DFT results

Calculations on CdFe<sub>2</sub>O<sub>4</sub> (cadmium iron oxide) (Imma, no. 74) with SevenNet-l3i5 (machine-learned potential) yield an atomic volume of 12.3 Å³ per atom.

Calculations on anatase TiO<sub>2</sub> (I4<sub>1</sub>/amd, no. 141) with vdW-DF-cx yield an atomic volume of 11.4 Å³ per atom. In experiments on it, the volume is 11.37 Å³/atom (298 K, diffraction).

With DFT (r2SCAN), we obtain for intermetallic Ir<sub>3</sub>Fe<sub>3</sub>Pd (Cmcm, no. 63) (at 3 GPa) an atomic volume of 13.4 Å³ per atom.

Calculations on YAgAl (Imm2) with hybrid DFT (HSE06) yield an atomic volume of 21.7 Å³ per atom.

Calculations on LiBaAgHfS<sub>4</sub> (P-42c, no. 112) with hybrid DFT (HSE06) yield an atomic volume of 24.5 Å³ per atom.

With DFT-PBEsol, we obtain for PtCuF<sub>4</sub> (platinum copper fluoride) (Immm, no. 71) (+3% uniaxial strain along [100]) an atomic volume of 13.2 Å³ per atom.

With DFT-PBEsol, we obtain for Ag5Zn2 (I4/mmm) an atomic volume of 15.8 Å³ per atom.

With hybrid DFT (HSE06), we obtain for SnAu<sub>2</sub>SbBi<sub>2</sub> (Cm, no. 8) (at 3 GPa) (remark: doubtful: it relaxed to a cell whose proportions differ from the given one's by over 8%) an atomic volume of 26.4 Å³ per atom.

With DFT (r2SCAN), we obtain for Nb<sub>3</sub>WC<sub>2</sub>N<sub>2</sub> (P3m1, no. 156) an atomic volume of 10.7 Å³ per atom.

With r2SCAN+D3(BJ), we obtain for NaTaI6 (C2/m) (+2% biaxial strain in the (010) plane) an atomic volume of 40.1 Å³ per atom.

With DFT (r2SCAN), we obtain for CrF<sub>3</sub> (chromium fluoride) (Pm-3m, no. 221) an atomic volume of 8.7 Å³ per atom.

Calculations on intermetallic Mn<sub>5</sub>Co (Pmmm, no. 47) with DFT-PBEsol yield an atomic volume of 10.3 Å³ per atom.